Zn3AlAsSe3 (space group C2221) by r2SCAN meta-GGA => formation energy -0.79 eV/atom
cubic CsCdBr3 by r²SCAN+rVV10 => formation energy -1.48 eV/atom; vs measured: CsCdBr3 (P63/mmc): formation enthalpy = -743 kJ/mol (powder, 298.1 K, solution calorimetry)
Ca13Bi3Se4I9 (space group R3) by r2SCAN meta-GGA => formation energy -1.75 eV/atom
indium aluminum phosphide InAl2P3 (space group Cmc21) by r²SCAN+rVV10 => formation energy -0.60 eV/atom
thallium molybdenum selenide TlMo3Se3 (space group P63/m) by r2SCAN meta-GGA => formation energy -0.59 eV/atom
sodium titanium nitride Na3Ti14N18 (space group C2/m) by r2SCAN meta-GGA => formation energy -1.61 eV/atom
tantalum carbide TaC (space group P63/mmc) by r2SCAN meta-GGA => formation energy -0.68 eV/atom; vs measured: TaC (Fm-3m): formation enthalpy = -35 kcal/mol, or -0.759 eV/atom (298 K)
CsHf12B27 (space group P6/mmm) by r2SCAN meta-GGA => formation energy -0.90 eV/atom
zirconium mercury carbide Zr5Hg4C4 (space group P-3m1) by r2SCAN meta-GGA => formation energy -0.68 eV/atom
K2ZnSiSe4 (space group I-42m) by r²SCAN+rVV10 => formation energy -1.05 eV/atom
LiSr2CuGa2Te2O12 (space group P-1) by r²SCAN+U => formation energy -1.98 eV/atom
cesium zirconium tantalum nitride CsZr3Ta6N12 (space group P-31m) by r2SCAN meta-GGA => formation energy -1.19 eV/atom
molybdenum gallium aluminum germanide Mo2GaAlGe2 (space group C2) by r2SCAN meta-GGA => formation energy -0.19 eV/atom
strontium iron titanium oxide Sr3Fe2TiO9 (space group P4/mmm) by r²SCAN+U => formation energy -2.64 eV/atom
ordered ZnTe0.8Se0.2 (space group P3m1) by r²SCAN+rVV10 => formation energy -0.57 eV/atom
sodium indium oxide Na5InO4 (space group Pmmn) by r2SCAN meta-GGA => formation energy -1.56 eV/atom